Calculated properties

We ran r²SCAN+D3(BJ) on ordered In₀.₇₅Ga₀.₂₅Te (Pm, #6) and found that its calculated minimum direct band gap is 0.602 eV.
When the (1 0 0) orthorhombic ZnGeN₂ surface (Pna2₁, #33) (13.8 Å thick film) is calculated with HSE06@PBE, the calculated minimum direct band gap is 2.175 eV. Measurements on bulk ZnGeN2 (Pna21) find a band gap of 3.2 eV (powder, diffuse reflectance at room temperature).
We ran optB86b-vdW on the (1 0 0) rutile TiO₂ surface (P4₂/mnm, #136) (11.5 Å thick film) and found that its calculated minimum direct band gap is 2.090 eV. Measurements on bulk TiO2 (rutile, P42/mnm) find a smallest direct gap of 3.2 eV.
When the (1 0 0) Ga₂AlAs₃ surface (Imm2, #44) (8.0 Å thick film) is calculated with HSE06@PBE, the calculated minimum direct band gap is 1.962 eV.
We ran HSE06@PBE on InGaSeTe (Cm) and found that its calculated minimum direct band gap is 0.907 eV.
When the (0 0 1) α-cristobalite SiO₂ surface (P4₁2₁2, #92) (5.3 Å thick film) is calculated with PBE0@PBE, the calculated minimum direct band gap is 6.019 eV. When bulk SiO2 (P42/mnm) is measured, the optical gap is 8.75 eV (single crystal, 290 K, optical absorption threshold).
When ordered In₀.₄Al₀.₆P₀.₈As₀.₂ (Imm2, #44) is calculated with HSE06@PBE, the calculated minimum direct band gap is 2.192 eV.
We ran HSE06 on the (1 1 0) GeSe₂ surface (I4̄2d, #122) (8.5 Å thick film) and found that its calculated minimum direct band gap is 2.439 eV. As measured, bulk GeSe2 (P21/c) has a band gap of 2.5 eV (crystalline).
We ran PBEsol on the (1 1 0) CsCl-type CsBr surface (Pm3̄m, #221) (12.0 Å thick film) and found that its calculated minimum direct band gap is 3.980 eV. When bulk CsBr (Pm-3m) is measured, the band gap is 7.3 eV.
When a two-dimensional crystal of BN (Fmm2, #42) (number of layers: 3) is calculated with non-SCC DFTB+LJ (tight binding), the calculated minimum direct band gap is 3.798 eV. In experiments on BN (hexagonal (layered), P63/mmc), the smallest direct gap is 6.42 eV (film, 300 K, photocurrent excitation spectroscopy).
When the (112̄0) Ca₄Sb₂Se surface (P6̄m2, #187) (12.4 Å thick film) is calculated with PBE, the calculated minimum direct band gap is 0.889 eV.
We ran HSE06@PBE on the (0 0 1) HfGeO₄ surface (I4₁/a, #88) (5.2 Å thick film) and found that its calculated minimum direct band gap is 5.578 eV.
When a two-dimensional crystal of MoO₃-II (number of layers: 2) is calculated with r²SCAN+rVV10, the calculated minimum direct band gap is 2.902 eV. In experiments on MoO3 (orthorhombic alpha-MoO3, Pnma), the smallest direct gap is 3.2 eV (nanostructure, diffuse reflectance spectroscopy).
We ran HSE06 on the (0 1 0) In₃P₂As surface (Imm2, #44) (12.8 Å thick film) and found that its calculated minimum direct band gap is 1.421 eV.
We ran HSE06@PBE on the (1 1 0) B3 AlAs surface (22.3 Å thick film) and found that its calculated minimum direct band gap is 2.225 eV. As measured, bulk AlAs (F-43m) has a smallest direct gap of 3.0 eV (298 K).
When ordered Si₀.₅Ge₀.₅ (C2/m, #12) is calculated with PBE, the calculated minimum direct band gap is 0.773 eV.